First-principles data

Measurements on ZrTe3 (P21/m) find a density of 6970 kg/m³ and a = 5.892, b = 3.923, c = 10.097 Å (powder X-ray diffraction, on the paper's own axes). When ZrTe₃ (zirconium tritelluride) [P2₁/m, No. 11] is calculated with r2SCAN+D3(BJ), the ρ_calc is 6.712 g/cm³, the avg. NN distance rNN is 2.898 Å, the cell parameter a is 5.891 Å, the lattice constant b is 3.934 Å, the c-axis length is 10.21 Å and the conventional unit cell angle β is 97.71 degrees.

We ran r2SCAN on Sr₃LaMgIn₃ [R3m, No. 160] and found that its ρ_calc is 4.826 g/cm³, its avg. NN distance rNN is 3.468 Å, its cell parameter a is 5.714 Å, its c-axis length is 28.13 Å, its mean interatomic distance between lanthanum and its 8 nearest neighbouring atoms is 3.507 Å and its mean interatomic distance between strontium and its 8 nearest neighbouring atoms is 3.505 Å.

When Ru₃Ir₈ [C2/m, No. 12] is calculated with PBEsol, the ρ_calc is 20.08 g/cm³, the avg. NN distance rNN is 2.680 Å, the cell parameter a is 8.526 Å, the lattice constant b is 3.812 Å, the c-axis length is 9.710 Å and the conventional unit cell angle β is 105.3 degrees.

When ordered Mg₀.₇₅Cd₀.₂₅Se₀.₂₅Te₀.₇₅ [Amm2, No. 38] is calculated with r2SCAN, the ρ_calc is 4.168 g/cm³, the avg. NN distance rNN is 2.696 Å, the cell parameter a is 4.512 Å, the lattice constant b is 9.005 Å, the c-axis length is 12.69 Å and the mean interatomic distance between cadmium and its 4 nearest neighbouring atoms is 2.784 Å.

When Sr6IrRhC6P4N2 [Pm] is calculated with r2SCAN, the ρ_calc is 3.997 g/cm³, the avg. NN distance rNN is 1.929 Å, the cell parameter a is 9.262 Å, the lattice constant b is 5.664 Å, the c-axis length is 9.305 Å and the conventional unit cell angle β is 117.2 degrees.

We ran r2SCAN on Fr₃K₂AgP₂ [R3̄m, No. 166] and found that its ρ_calc is 5.194 g/cm³, its avg. NN distance rNN is 3.150 Å, its cell parameter a is 6.061 Å, its c-axis length is 27.64 Å and its average nearest-neighbor distance for phosphorus atoms is 2.472 Å.

We ran PBEsol on Co₄PdPt₄Ni₄ [I4/m, No. 87] and found that its ρ_calc is 14.06 g/cm³, its avg. NN distance rNN is 2.501 Å, its cell parameter a is 9.381 Å, its c-axis length is 3.642 Å, its mean interatomic distance between platinum and its 12 nearest neighbouring atoms is 2.617 Å and its mean interatomic distance between palladium and its 12 nearest neighbouring atoms is 2.672 Å.

When ordered Mg₀.₅Cd₀.₂₅Hg₀.₂₅Se [Cm, No. 8] is calculated with r2SCAN, the ρ_calc is 5.084 g/cm³, the avg. NN distance rNN is 2.592 Å, the cell parameter a is 14.20 Å, the lattice constant b is 4.294 Å, the c-axis length is 7.378 Å and the conventional unit cell angle β is 100.2 degrees.

When Pd₄Pt₂Ge₃ [Amm2, No. 38] is calculated with r2SCAN, the ρ_calc is 12.51 g/cm³, the avg. NN distance rNN is 2.514 Å, the cell parameter a is 3.631 Å, the lattice constant b is 11.45 Å, the c-axis length is 6.599 Å and the mean interatomic distance between platinum and its 10 nearest neighbouring atoms is 2.756 Å.

When Sc₄SbTeS₃ [Cm, No. 8] is calculated with r2SCAN, the ρ_calc is 4.229 g/cm³, the avg. NN distance rNN is 2.650 Å, the cell parameter a is 12.94 Å, the lattice constant b is 3.826 Å, the c-axis length is 9.491 Å and the conventional unit cell angle β is 118.6 degrees.

When Ca₂Sn₂TeSeO₁₂ [C2, No. 5] is calculated with r2SCAN, the ρ_calc is 5.051 g/cm³, the avg. NN distance rNN is 1.950 Å, the cell parameter a is 11.29 Å, the lattice constant b is 9.024 Å, the c-axis length is 5.204 Å and the conventional unit cell angle β is 117.4 degrees.

When Zr₃NbRu [R3m, No. 160] is calculated with r2SCAN, the ρ_calc is 7.927 g/cm³, the avg. NN distance rNN is 2.777 Å, the cell parameter a is 4.789 Å, the c-axis length is 14.80 Å, the mean interatomic distance between zirconium and its 4 nearest neighbouring atoms is 2.896 Å and the mean interatomic distance between niobium and its 4 nearest neighbouring atoms is 2.768 Å.